Calculated properties

Compound	Space group	System	Theory	Result	expt.
CdZn$_{2}$S$_{3}$	P3m1, trigonal	Cu-for-Cd substitution (Cu$_{\mathrm{Cd}}$) (site 2 of 2), 1-in-6 replacement	GGA-PBEsol	lattice constant a 3.849 Å; lattice parameter c 19.15 Å; mean dopant-site bond length (CN = 4) 2.259 Å; ΔV$_{atom}$/V$_{atom}$ -2.122 %	-
ZrTiSe$_{2}$Te$_{2}$	Pm, monoclinic	As-for-Se substitution (As$_{\mathrm{Se}}$) (next to 2 Ti and 1 Zr), 1-in-8 replacement	PBE+D3(BJ)	lattice constant a 6.209 Å; lattice parameter b 3.685 Å; lattice parameter c 6.379 Å; mean dopant-site bond length (CN = 3) 2.556 Å; ΔV$_{atom}$/V$_{atom}$ -0.839 %	-
HfZr$_{4}$C$_{2}$N$_{3}$	Cm, monoclinic	Cl-for-C substitution (Cl$_{\mathrm{C}}$) (next to 3 Hf and 3 Zr), 1-in-6 replacement	GGA-PBE	lattice constant a 5.746 Å; lattice parameter b 3.320 Å; lattice parameter c 13.57 Å; mean dopant-site bond length (CN = 6) 2.601 Å; ΔV$_{atom}$/V$_{atom}$ 3.057 %	-
TiNbN2	I41/amd	S substituting for N, 6.25% S	GGA-PBEsol	lattice constant a 4.343 Å; lattice parameter c 8.715 Å; mean dopant-site bond length (CN = 6) 2.384 Å; ΔV$_{atom}$/V$_{atom}$ 3.487 %	-
MgAgN	Pnma, orthorhombic	-	GGA-PBEsol	lattice constant a 7.599 Å; lattice parameter b 3.568 Å; lattice parameter c 5.714 Å; mass per unit volume 6.267 g/cm³; nearest-neighbor distance averaged over all atoms 2.244 Å; closest atom–atom distance 2.208 Å	-
cubic gallium monophosphide	-	Ge-for-P substitution (Ge$_{\mathrm{P}}$), 1-in-16 replacement	GGA-PBEsol	lattice constant a 5.451 Å; mean dopant-site bond length (CN = 4) 2.395 Å; ΔV$_{atom}$/V$_{atom}$ 0.787 %	-
Ta$_{4}$SeS	-	Cl-for-S substitution (Cl$_{\mathrm{S}}$) in a sheet, 1-in-4 replacement	GGA-PBE	lattice constant a 3.349 Å; thickness d from the bottommost to the topmost atom 8.205 Å; mean dopant-site bond length (CN = 5) 3.090 Å; relative change in area per atom -0.767 %	-
wurtzite mercury(II) sulfide	-	Cu-for-Hg substitution (Cu$_{\mathrm{Hg}}$), 1-in-18 replacement	GGA-PBE	lattice constant a 4.197 Å; lattice parameter c 6.888 Å; mean dopant-site bond length (CN = 4) 2.324 Å; ΔV$_{atom}$/V$_{atom}$ -2.444 %	-
3C-carborundum	F-43m, cubic	-	GGA-PBE	lattice constant a 4.380 Å	a = 4.357 Å (3C polytype (zincblende), single crystal, X-ray diffraction)
Sn2GeSi3N8	Pm	Al substituting for Si (site 3 of 3), 1 in 6	GGA-PBE	lattice constant a 8.145 Å; lattice parameter b 3.136 Å; lattice parameter c 8.175 Å; mean dopant-site bond length (CN = 4) 1.889 Å; ΔV$_{atom}$/V$_{atom}$ 2.325 %	-
NiAg$_{2}$Al$_{3}$	P4/mmm, tetragonal	-	GGA-PBE	lattice constant a 2.954 Å; lattice parameter c 10.38 Å	-
Sn$_{3}$PbTe$_{4}$	Pm-3m, cubic	Sb-for-Te substitution (Sb$_{\mathrm{Te}}$) (next to 6 Sn), 1-in-16 replacement	GGA-PBE	lattice constant a 6.432 Å; mean dopant-site bond length (CN = 6) 3.140 Å; ΔV$_{atom}$/V$_{atom}$ -1.151 %	-
NaZnAs	P4/nmm, tetragonal	-	GGA-PBEsol	lattice constant a 4.121 Å; lattice parameter c 7.046 Å	a = 4.176 Å
Hf3ZrS3Se5	P3m1	Sc substituting for Hf (site 3 of 3), 1 in 9	PBE+D3(BJ)	lattice constant a 3.672 Å; lattice parameter c 23.62 Å; mean dopant-site bond length (CN = 6) 2.629 Å; ΔV$_{atom}$/V$_{atom}$ -0.924 %	-
Ba$_{3}$Sr$_{3}$Pb$_{2}$O$_{2}$	P-4m2, tetragonal	-	GGA-PBE	lattice constant a 5.404 Å; lattice parameter c 10.75 Å; mass per unit volume 5.933 g/cm³; nearest-neighbor distance averaged over all atoms 2.886 Å; mean separation ⟨d⟩ between oxygen and its 6 closest neighbors 2.698 Å	-
GaSc$_{2}$Al$_{3}$N$_{6}$	Amm2, orthorhombic	C-for-N substitution (C$_{\mathrm{N}}$) (site 1 of 6), 1-in-12 replacement	GGA-PBEsol	lattice constant a 4.318 Å; lattice parameter b 4.318 Å; lattice parameter c 12.48 Å; mean dopant-site bond length (CN = 6) 2.149 Å; ΔV$_{atom}$/V$_{atom}$ 1.152 %	-
zinc-blende indium monobismuthide	-	-	GGA-PBE	lattice constant a 6.854 Å; mass per unit volume 6.681 g/cm³; nearest-neighbor distance averaged over all atoms 2.968 Å; closest atom–atom distance 2.968 Å	-
Hg$_{4}$Te$_{3}$Se	P-43m, cubic	As-for-Se substitution (As$_{\mathrm{Se}}$), 1-in-4 replacement	r²SCAN	lattice constant a 6.469 Å; mean dopant-site bond length (CN = 4) 2.579 Å; ΔV$_{atom}$/V$_{atom}$ -0.662 %	-
CdZn$_{2}$Te$_{3}$	P3m1, trigonal	As-for-Te substitution (As$_{\mathrm{Te}}$) (next to 1 Cd and 3 Zn), with 8.33% arsenic	GGA-PBE	lattice constant a 4.413 Å; lattice parameter c 11.01 Å; mean dopant-site bond length (CN = 4) 2.496 Å; ΔV$_{atom}$/V$_{atom}$ -2.364 %	-
SiPCl	P1	Br substituting for Cl, 1 in 10	PBE+D3(BJ)	lattice constant a 5.413 Å; lattice parameter b 5.456 Å; lattice parameter c 6.183 Å; mean separation between the doped site and its nearest neighbour (NN) 2.244 Å; ΔV$_{atom}$/V$_{atom}$ 0.650 %	-
Mo$_{2}$Se$_{3}$Te	P3m1, trigonal	N-for-Se substitution (N$_{\mathrm{Se}}$) (site 3 of 3), -1.5% biaxial strain in the (0001) plane, 1/12 doping	PBE+D3(BJ)	lattice constant a 3.281 Å; lattice parameter c 13.01 Å; mean dopant-site bond length (CN = 3) 1.977 Å; ΔV$_{atom}$/V$_{atom}$ -0.303 %	-
orthorhombic GeS	Pnma	I substituting for S, 1 in 16	r2SCAN+rVV10	lattice constant a 10.71 Å; lattice parameter b 3.607 Å; lattice parameter c 4.489 Å; mean dopant-site bond length (CN = 3) 2.949 Å; ΔV$_{atom}$/V$_{atom}$ 2.276 %	-
AgTiGe	P-62m	-	GGA-PBE	lattice constant a 6.738 Å; lattice parameter c 3.902 Å; mass per unit volume 7.414 g/cm³; nearest-neighbor distance averaged over all atoms 2.630 Å; closest atom–atom distance 2.546 Å	-
MgCd$_{2}$ZnSe$_{4}$	R3m, rhombohedral	-	GGA-PBEsol	lattice constant a 4.194 Å; lattice parameter c 41.27 Å	-